First-principles data

Crystal, Symmetry, System, Theory, Remark, Result, expt.
CrO12ReW2, I4/mmm, -, GGA-PBE, -, D(E) averaged from about 0.4 eV below to about 0.4 eV above E_F 0.245 states/eV per atom; G_H 122.2 GPa; Young's modulus E in the Hill approximation 308.4 GPa; largest normal-mode wavenumber at the simulation cell's Brillouin-zone center 1004 cm^-1; polycrystalline Poisson's ratio ν (Hill average) 0.262; polycrystalline longitudinal elastic wave velocity v_l 7.785 km/s, -
Co2PtPd, Pmmm, "(110) surface, 6.5 Å film", GGA-PBEsol, -, net spin moment 1.19 μB/atom, -
thortveitite-type As2Mg2O7, C2/m, -, GGA-PBE, -, length of lattice vector a 6.641 Å; length of lattice vector b 8.685 Å; c-axis lattice parameter 4.845 Å; calculated density 3.792 g/cm³; average nearest-neighbour interatomic distance 1.780 Å; conventional-cell β 103.4 degrees, "a = 6.567, b = 8.524, c = 4.739 Å (X-ray diffraction, on the paper's own axes), density 3.982 g/cm³ (thortveitite type, directly measured density)"
Ca4Ge7Si, R3m, -, GGA-PBEsol, -, ΔE_f -0.50 eV per atom, -
Cu2S2Se2W, Cmm2, "atomically thin sheet, 2L", HSE06, doubtful, CBM depth below vacuum 4.28 eV, -
Be2Cd2Mg3S8Zn, P2, -, r²SCAN, -, electron band mass 0.26 mₑ, -
NbSiC2, P3m1, "neutral C vacancy (site 4 of 6), 48-atom cell, from the pure elements", GGA-PBEsol, -, energy of formation 0.21 eV, -
CoSn2, I4/mcm, "neutral Sn_i, 24-atom supercell, Sn-rich conditions", GGA-PBE, -, energy of formation 4.65 eV, -